Simulation summary

β-magnesium sulfate was studied in r2SCAN meta-GGA, where its shear modulus equals 50 GPa and its Young's modulus equals 122 GPa.
Sr2CeTaO6 [C2/m, No. 12] was studied in r2SCAN+U, where its shear modulus equals 53 GPa and its Young's modulus equals 141 GPa.
Within r2SCAN+rVV10, germanium telluride [Pnma, No. 62] is found to have a shear modulus of 14 GPa and a Young's modulus of 36 GPa. In the lab, GeTe (R3m) shows a shear modulus of 20 GPa (resonant ultrasound spectroscopy at room temperature). In the lab, GeTe (rhombohedral, R3m) shows a Young's modulus of 58.5 GPa (ceramic, 300 K, derived from ultrasonic sound velocities).
GaIr2O6 [P321, No. 150] was studied in r2SCAN meta-GGA, where its shear modulus equals 114 GPa and its Young's modulus equals 297 GPa.
zinc iodate [P21, No. 4] was studied in r2SCAN+U+rVV10, where its shear modulus equals 22.4 GPa and its Young's modulus equals 57.3 GPa.
double perovskite LiLa2MoO6 was studied in r2SCAN+U, where its shear modulus equals 52 GPa and its Young's modulus equals 133 GPa.
Within DFT (PBEsol), Ca5Sb3 [P63/mcm, No. 193] is found to have a shear modulus of 28.8 GPa and a Young's modulus of 70 GPa.
LaCoSi3 [I4mm] was studied in r2SCAN meta-GGA, where its shear modulus equals 75 GPa and its Young's modulus equals 187 GPa.
cubic perovskite SrNbO3 [Pm-3m] was studied in r2SCAN meta-GGA, where its shear modulus equals 90 GPa and its Young's modulus equals 234 GPa.
Mn17Fe12 [I-43m, No. 217] was studied in r2SCAN meta-GGA, where its shear modulus equals 63 GPa and its Young's modulus equals 155 GPa.
Within r2SCAN+U, WMoO4 [Cmmm, No. 65] is found to have a shear modulus of 100 GPa and a Young's modulus of 261 GPa.
Zr3GaO [Cmcm] was studied in r2SCAN meta-GGA, where its shear modulus equals 77 GPa and its Young's modulus equals 199 GPa.
Zr4CN3 [R-3m, No. 166] was studied in r2SCAN meta-GGA, where its shear modulus equals 166 GPa and its Young's modulus equals 408 GPa.
Within r2SCAN meta-GGA, mooihoekite Cu9Fe9S16 is found to have a shear modulus of 28 GPa and a Young's modulus of 76 GPa.
Within r2SCAN meta-GGA, Fe3Pt4Al [Pmmm, No. 47] is found to have a shear modulus of 81 GPa and a Young's modulus of 216 GPa.
Na4Fe3AlO8 [P1, No. 1] was studied in r2SCAN meta-GGA, where its shear modulus equals 31 GPa and its Young's modulus equals 83 GPa.
Within r2SCAN meta-GGA, Zn2Sn2As3N [C2, No. 5] is found to have a shear modulus of 39.7 GPa and a Young's modulus of 101 GPa.
Within r2SCAN meta-GGA, Co2MnAl [Fm-3m, No. 225] is found to have a shear modulus of 118 GPa and a Young's modulus of 296 GPa.
Fe13Pt3 [Amm2] was studied in r2SCAN meta-GGA, where its shear modulus equals 64 GPa and its Young's modulus equals 173 GPa.
Na3BrCl2 [P-3m1, No. 164] was studied in r2SCAN meta-GGA, where its shear modulus equals 16 GPa and its Young's modulus equals 39 GPa.
wurtz-stannite Li2CdSiS4 was studied in r2SCAN meta-GGA, where its shear modulus equals 19 GPa and its Young's modulus equals 50 GPa.
Within r2SCAN meta-GGA, Na5Hf2F13 [C2/m, No. 12] is found to have a shear modulus of 24 GPa and a Young's modulus of 63 GPa.
Within r2SCAN meta-GGA, PtGeTe [P213] is found to have a shear modulus of 74 GPa and a Young's modulus of 185 GPa.
MgZn2P2 [P-3m1, No. 164] was studied in r2SCAN meta-GGA, where its shear modulus equals 44 GPa and its Young's modulus equals 111 GPa.
Bi4V2O11 [P21/c, No. 14] was studied in r2SCAN+U, where its shear modulus equals 36 GPa and its Young's modulus equals 88 GPa.
Within r2SCAN meta-GGA, TmMn6Ga2Sn4 [P6/mmm] is found to have a shear modulus of 55 GPa and a Young's modulus of 131 GPa.
bixbyite thulium(III) oxide was studied in r2SCAN meta-GGA, where its shear modulus equals 75 GPa and its Young's modulus equals 196 GPa. Experimentally, Tm2O3 (Ia-3) has a shear modulus of 69.4 GPa (on a polycrystal) and a Young's modulus of 185 GPa (polycrystal, compiled measured moduli).
Sc2NF [R-3m] was studied in r2SCAN meta-GGA, where its shear modulus equals 63 GPa and its Young's modulus equals 160 GPa.
TiNb2C3 [Immm, No. 71] was studied in r2SCAN meta-GGA, where its shear modulus equals 215 GPa and its Young's modulus equals 519 GPa.
LiCuGe [P4/nmm] was studied in r2SCAN meta-GGA, where its shear modulus equals 9 GPa and its Young's modulus equals 26 GPa.
KMgSb [P4/nmm, No. 129] was studied in r2SCAN+rVV10, where its shear modulus equals 16 GPa and its Young's modulus equals 41 GPa.
NaPd3H2 [Cmmm, No. 65] was studied in r2SCAN meta-GGA, where its shear modulus equals 35 GPa and its Young's modulus equals 96 GPa.